Calculated properties

W₂Mo₂GeSi₇ in P4mm by LAK → formation energy -0.24 eV/atom
Zr₄GeAlC₂ in P6̄m2 by SevenNet-0 (machine-learned potential) → formation energy -0.75 eV/atom
HfTiO4 in Pmmn by LDA (remark: doubtful: it includes the strain energy of another functional's geometry) → formation energy -3.59 eV/atom; vs observed: HfTiO4 (orthorhombic alpha-PbO2 type, disordered, Pbcn): formation enthalpy -3.513 eV/atom (powder, 298 K, oxide-melt solution calorimetry with tabulated oxide enthalpies)
Ti₂TaCu₆Pt₃ in Pmm2 by PBE (remark: doubtful: it includes the strain energy of another functional's geometry) → formation energy -0.14 eV/atom
PbTiO2Se in Pmm2 by PBE → formation energy -1.70 eV/atom
ordered SnS₁.₇₅Te₀.₂₅ in R3m by SevenNet-l3i5 (machine-learned potential) → formation energy -0.33 eV/atom
Nb4SbAsBi2 in Pc by PBEsol → formation energy -0.08 eV/atom
GaTaC₂ in P6₃mc by PBE → formation energy 0.28 eV/atom
ordered AlAs₀.₅Sb₀.₅ in R3m by LDA → formation energy -0.28 eV/atom
Al3PAs2 in I-4m2 by SevenNet-l3i5 (machine-learned potential) → formation energy -0.55 eV/atom
HfNiSi₄ in R3̄m by LDA (remark: doubtful: it includes the strain energy of another functional's geometry) → formation energy -0.43 eV/atom
BiNbO₄ in Cmmm by PBEsol → formation energy -2.07 eV/atom